First-principles data

According to HSE06 hybrid DFT, Sc replacing Ag in AgNCO (Cmcm, orthorhombic) (with 12.5% scandium) has a computed width of the largest electronic gap close to E_F of 1.699 eV and a computed electronic gap between occupied and empty levels of 0.985 eV. When undoped AgNCO (Cmcm) is measured, the optical gap is 4.0 eV (optical).